DFT results

| Formula | Symmetry | System | Functional | Remark | Result | lab value |
|---|---|---|---|---|---|---|
| B2 IrAl | Pm-3m | pressurized to 16 GPa | vdW-DF-cx | - | density of states within about 0.2 eV of the Fermi level 0.258 states/eV per atom; mean Fermi velocity 4.642 10⁵ m/s | - |
| TiNiGe | P-6m2 | - | DFT-PBEsol | - | calculated band gap 0.0 eV | - |
| SnC | P6<sub>3</sub>mc | - | DFT-PBEsol | doubtful | static dielectric constant 14 | - |
| alpha-PbO<sub>2</sub> | Pbcn | uniaxial strain ε = -0.8% along [001] | DFT-r2SCAN | - | longest distance from O to its first shell of neighbours 2.245 Å; mean transverse strain 0.252 % | - |
| MgSnS<sub>2</sub> | Pmmm | - | DFT-r2SCAN | - | volume 21 Å³ per atom | - |
| AsO<sub>2</sub> | Pmna | - | r2SCAN+D3(BJ) | - | density of states within about 0.4 eV of the Fermi level 0.023 states/eV per atom | - |
| YMn2C2 (yttrium manganese carbide) | I4/mmm | FM | PBEsol+SOC | - | net magnetic moment 0.2 μB per atom | - |
| NiRhPdGa | F-43m | - | DFT-r2SCAN | - | bulk modulus 201 GPa | - |
| La<sub>2</sub>FeHgO<sub>6</sub> | R-3 | 57% unlike-species pairs, R-3 ordering | DFT-PBEsol | doubtful | net magnetic moment 0.2 μB per atom | - |
| ordered Ba<sub>0.5</sub>Sr<sub>0.5</sub>O | P-3m1 | - | DFT-r2SCAN | - | volume 19 Å³ per atom | - |
| GeH<sub>3</sub>BCl<sub>5</sub>NSi | P2<sub>1</sub>/m | pressurized to 1 GPa | r2SCAN+D3(BJ) | - | mean electron effective mass 2.32 electron masses | - |
| In<sub>2</sub>B<sub>2</sub>Al<sub>3</sub>Sb<sub>7</sub> | R3m | - | DFT-r2SCAN | - | volume 28 Å³ per atom | - |
| Sr<sub>2</sub>GaNbO<sub>6</sub> | I4/m | - | DFT-HSE06 | - | lattice constant a 5.559 Å; lattice constant c 7.914 Å; density 5.891 g/cm³; mean distance to the nearest neighbour 2.107 Å | a = 5.575 Å (X-ray powder diffraction) |
| ordered Ti<sub>0.5</sub>Hf<sub>2.5</sub>Ta<sub>2</sub> | P4/mmm | - | r2SCAN-L | - | formation energy 0.2 eV per atom | - |
| HgZnSe2 | Cm | - | Stillinger-Weber (force field) | - | energy relative to the Cm order with 58% unlike pairs 9.003 meV/atom | - |
| VS2 | Pa-3 | - | PBEsol+SOC | doubtful: it includes the strain energy of another functional's geometry | energy relative to the octahedral (1T) structure 281.7 meV/atom | - |
| CH4N2Se | P21212 | at 1 GPa | rVV10 | - | mean electron effective mass 1.19 electron masses | - |
| B20 PtAl | P213 | +0.5% uniaxial strain along [110] | DFT-HSE06 | - | calculated band gap 0.0 eV | unstrained PtAl (P213): band gap 0 eV (a metal, no gap) |
| Ag<sub>3</sub>AuS<sub>6</sub> | P1 | - | DFT-r2SCAN | - | bulk modulus 45 GPa | - |
| Pb<sub>3</sub>HgSe<sub>4</sub> | P1 | - | PET-OMAD-S (machine-learned potential) | - | formation energy -0.4 eV per atom | - |
| monteponite (CdO) | - | biaxially strained by +2% in the (001) plane, cell otherwise fixed | DFT (LDA) | - | density of states within about 0.2 eV of the Fermi level 0.227 states/eV per atom; mean Fermi velocity 2.296 10⁵ m/s; energy relative to the unstrained cell 10.48 meV/atom; mean in-plane stress, positive in tension 6.186 GPa | - |
| CaF<sub>2</sub> | Fm-3m | uniaxial strain ε = +1% along [111] | mBJ | - | mean electron effective mass 3.27 electron masses | - |
| Ti2NiAl3 | R-3m | on the lattice of Hf2NiAl3 | PBEsol+SOC | - | density of states within about 0.2 eV of the Fermi level 1.059 states/eV per atom; largest spin moment on one atom 0.411 μB; largest orbital moment on one atom, in size 0.006 μB | - |
| Co<sub>2</sub>Ni<sub>2</sub>CuAl<sub>5</sub> | P2/m | - | r2SCAN+rVV10 | - | density of states within about 0.2 eV of the Fermi level 0.448 states/eV per atom | - |